{"formula": "Co8Ta3Ti", "sg": "P-4m2", "case": "(001)-plane biaxial strain: -2%", "xc": "PBEsol", "magnetization M [Bohr magnetons per atom]": 0.17}
{"formula": "Ge4SSe3", "sg": "Pm", "case": "at 2 GPa", "xc": "rev-vdW-DF2", "mean atomic volume [Å^3/atom]": 21.6}
{"formula": "Ga2BeO4", "sg": "P2_1/m", "case": "(001)-plane biaxial strain: +1.2%", "xc": "PBE", "maximum first-shell Ga–neighbour separation r_max [angstrom]": 1.907, "lattice strain perpendicular to the (001) planes [%]": -1.195}
{"formula": "NbSiC2", "sg": "P3m1", "xc": "PBEsol", "C13 [GPa]": 118.5, "C33 [GPa]": 369.2, "C44 [GPa]": 58.16, "Drude plasma energy ħω_p averaged over directions [eV]": 4.117, "Drude plasma frequency for light polarized in the basal plane [eV]": 3.873, "c-axis unscreened plasma energy [eV]": 4.568}
{"formula": "AlBi2ScO6", "sg": "R3", "xc": "MACE-MPA-0 (machine-learned potential)", "isotropic shear modulus μ (Hill approximation) [GPa]": 27.79, "aggregate Young's modulus Y (VRH) [GPa]": 68.46, "C11 [GPa]": 179.9, "C12 [GPa]": 70.95, "C13 [GPa]": 32.52, "C33 [GPa]": 16.46}
{"formula": "NiCoSi4", "sg": "I4_1/amd", "xc": "rSCAN", "average DOS within approximately ±0.4 eV of the Fermi level [states/eV per atom]": 0.181}
{"formula": "Ti2HfCN2", "sg": "P3m1", "case": "+2% biaxial strain in the (0001) plane", "xc": "TPSS", "average DOS within approximately ±0.2 eV of the Fermi level [states/eV per atom]": 0.363}
{"formula": "InCu2AlO4", "sg": "C2/m", "xc": "PBEsol", "D_calc [g/cc]": 5.855, "average nearest-neighbor distance ⟨d_NN⟩ [angstrom]": 1.887, "lattice constant a [angstrom]": 11.52, "lattice parameter b [angstrom]": 3.053, "unit cell dimension c [angstrom]": 5.425, "conventional unit-cell parameter β [deg]": 98.25}
{"formula": "VTiNb2S8", "sg": "Cm", "xc": "PBEsol", "magnetization M [Bohr magnetons per atom]": 0.08}
{"formula": "VCu3O4", "sg": "I-42m", "case": "under 4 GPa", "xc": "AM05", "calculated min. direct gap [eV]": 0.482, "observed": "VCu3O4 (I-42m): optical gap = 1.17 eV (roughly, at an unstated temperature, by diffuse reflectance, on a powder)"}
{"formula": "Mg3As2", "sg": "Pn-3m", "xc": "HSE06", "calculated E_gap [eV]": 1.30, "observed": "Mg3As2 (cubic, Ia-3): band gap = 2.6 eV"}
{"formula": "alpha-Ga", "case": "-1% [010] uniaxial strain", "xc": "PW91", "average DOS within approximately ±0.2 eV of the Fermi level [states/eV per atom]": 0.226, "average v_F [10⁵ m/s]": 7.737}
{"formula": "delafossite PdCoO2", "sg": "R-3m", "case": "-3% uniaxial strain along [1-100]", "xc": "CHGNet 0.3.0 (machine-learned potential)", "E_strained − E_unstrained [meV atom⁻¹]": 2.812, "uniaxial stress (+ tensile, − compressive) [GPa]": -2.945}
{"formula": "FeTe", "sg": "P6_3/mmc", "case": "at the lattice parameters of MnTe", "xc": "revTPSS", "magnetization M [Bohr magnetons per atom]": 0.00}
{"formula": "Mo2Se3Te", "sg": "P-6m2", "case": "ordered, space group P3m1, 15% unlike pairs", "xc": "r2SCAN", "remark": "doubtful: it includes the strain energy of another functional's geometry", "E_form [eV per atom]": -0.59}
{"formula": "Nb2CoGaS2", "sg": "Pm", "xc": "PBE", "D_calc [g/cc]": 6.773, "average nearest-neighbor distance ⟨d_NN⟩ [angstrom]": 2.346, "lattice constant a [angstrom]": 5.038, "lattice parameter b [angstrom]": 3.347, "unit cell dimension c [angstrom]": 5.985, "conventional unit-cell parameter β [deg]": 113.1}
{"formula": "fcc Cs", "xc": "MACE-MPA-0 (machine-learned potential)", "mean atomic volume [Å^3/atom]": 131.8, "observed": "Cs (Im-3m): volume = 110.45 Å³/atom (5 K, diffraction)"}
{"formula": "Re2YSiC", "sg": "Cmcm", "case": "[001], [010] shear strain component = +1.5%", "xc": "PBEsol", "average nearest-neighbor distance ⟨d_NN⟩ [angstrom]": 2.194, "d_min(Re–first shell) [angstrom]": 1.922, "maximum first-shell Re–neighbour separation r_max [angstrom]": 1.959}
{"formula": "Ni3Pd", "sg": "Pmm2", "xc": "PBE", "magnetization M [Bohr magnetons per atom]": 0.57, "observed": "Ni0.75Pd0.25 (alloy, Fm-3m): saturation moment per atom = 0.59 μB"}
{"formula": "SbNbBi2I2", "sg": "P-6m2", "xc": "PBE+D3(BJ)", "lattice constant a [angstrom]": 3.616, "unit cell dimension c [angstrom]": 15.05, "D_calc [g/cc]": 8.638, "average nearest-neighbor distance ⟨d_NN⟩ [angstrom]": 3.070}
{"formula": "Ti2NbVN4", "sg": "R3m", "case": "+1.5% biaxial strain in the (10-10) plane", "xc": "PBEsol", "average DOS within approximately ±0.2 eV of the Fermi level [states/eV per atom]": 0.517, "E_strained − E_unstrained [meV atom⁻¹]": 7.456, "mean in-plane stress σ_∥ (positive = tensile) [GPa]": 8.375}
{"formula": "VPb2InO6", "sg": "Amm2", "xc": "PBEsol", "remark": "doubtful: it includes the strain energy of another functional's geometry", "E_form [eV per atom]": -1.71}
{"formula": "Zr2Si3C3Sn2", "sg": "R3m", "xc": "LDA", "average DOS within approximately ±0.2 eV of the Fermi level [states/eV per atom]": 0.390}
{"formula": "TiHfSr3O7", "sg": "I4mm", "case": "(110)-plane biaxial strain: -2%", "xc": "PET-OMAD-S (machine-learned potential)", "E_strained − E_unstrained [meV atom⁻¹]": 9.752, "mean in-plane stress σ_∥ (positive = tensile) [GPa]": -5.927}